Simulation summary

[r²SCAN] TiVFeCo [F-43m, #216], (110)-oriented surface, 8.2 Å film (remark: doubtful): magnetization M = 0.11 μ_B/atom
[PET-OMat-S (machine-learned potential)] Ba2PI [R-3m, #166], neutral P_I defect, 28-atom cell, from the pure elements: formation energy E_f = 3.78 eV
[HISS] Ba2Mg2Ga [C2/c, #15]: computed bandgap = 0.00 eV
[r²SCAN] Ta3AlC2 [P63/mmc], Pt substituting for Al, 1 in 8: lattice parameter along the a axis = 3.094 Å, c = 19.18 Å, average bond length at the dopant site (12 nearest neighbors) = 2.976 Å, relative change in mean atomic volume = 0.279 %
[MGGAC] BaPtTe [P63/mmc, #194], (11-20)-oriented surface, 4.6 Å film: computed bandgap = 0.51 eV
[rVV10] WTlOBr4 [C2/m, #12], neutral Vac_O defect, 28-atom cell, from the pure elements: formation energy E_f = 5.59 eV
[GGA-PBEsol] Hf3N4 [C2/m, #12]: computed min. direct gap = 0.909 eV [experiment: Hf3N4 (I-43d): band gap 2.05 eV (soft X-ray absorption and emission spectroscopy)]
[MACE-MPA-0+D3(BJ) (machine-learned potential)] LiH3SO [C2/m, #12]: cell volume per atom = 11.2 Å^3/atom
[DD-RSH-CAM] BaCrP2O7 [P-1, #2], Au_Cr defect, 1 in 4: computed widest band gap in the vicinity of the Fermi level = 6.073 eV, computed E_LUMO − E_HOMO = 6.073 eV, total spin magnetic moment of the cell = 11 μB, largest local spin magnetic moment μ_spin = 3.448 μB
[r²SCANh] Zr2PdS4 [I41/amd, #141], B_S defect, 1 in 16 (remark: doubtful): total spin magnetic moment of the cell = 1 μB
[OFR2] Sc4SbS3 [P63/mmc, #194]: density of states within about 0.4 eV of the Fermi energy = 0.486 states/eV per atom
[HSE12] CuGaO2 [Pna21]: computed widest band gap in the vicinity of the Fermi level = 1.561 eV, computed E_LUMO − E_HOMO = 1.561 eV [experiment: band gap 1.47 eV (powder, diffuse reflectance absorption edge)]
[HISS] CuAsSe2 [Pna21], (100) surface, 7.6 Å film: computed min. direct gap = 1.324 eV
[r²SCAN] LaZnGa3 [P21/m, #11], (001)-oriented surface, 5.7 Å film: density of states within about 0.2 eV of the Fermi energy = 0.313 states/eV per atom
[r²SCAN+SOC] ordered Ge1.5Si3.5C [Cm, #8], S_C defect (next to 2 Ge and 2 Si), 1 in 6: density of states within about 0.4 eV of the Fermi energy = 0.111 states/eV per atom
[DFT-LDA] Pt2AuCu3Pd2 [Fmmm, #69] (remark: doubtful: it includes the strain energy of another functional's geometry): E_mix (ref. Pt2AuCu5 and Pt2AuPd5, both I4/mmm) = 12.63 meV per atom
[HSE] NaGdCoWO6 [P21]: largest local spin magnetic moment μ_spin = 6.935 μB
[GGA-PBEsol] Mg3Zr [P4/mmm, #123], neutral Vac_Mg defect (next to 12 Mg), 48-atom cell: density of states within about 0.4 eV of the Fermi energy = 0.658 states/eV per atom
[r²SCAN+rVV10] Ba5Sb4 [P21/c, #14], Pb_Sb defect (7-fold site), 1 in 16 (remark: doubtful: it includes the strain energy of another functional's geometry): energy of substitution = 1.94 eV
[N12] Sc2NiIn2Sn4 [Cmmm, #65], (100)-oriented surface, 8.5 Å film (remark: doubtful: it includes the strain energy of another functional's geometry): surface formation energy = 1.00 J m-2
[r²SCAN+D3(BJ)-ATM] cubic perovskite SrSiO3, Ir_Si defect, 1 in 8 (remark: doubtful: the run may have ended in a false, metastable or unconverged electronic or spin state): computed E_LUMO − E_HOMO = 0.000 eV
[GGA-PBEsol] Cu3AsS4 [Pmn21, #31], W_As defect, 1 in 4: density of states within about 0.4 eV of the Fermi energy = 0.275 states/eV per atom
[vdW-DF-C09] Hf2TaSe6 [R-3, #148], isolated sheet, 3 layers: computed bandgap = 0.00 eV
[PET-MAD-S 1.6 (machine-learned potential)] Ti10B3C3Si4 [P2/m, #10]: bulk elastic modulus = 157 GPa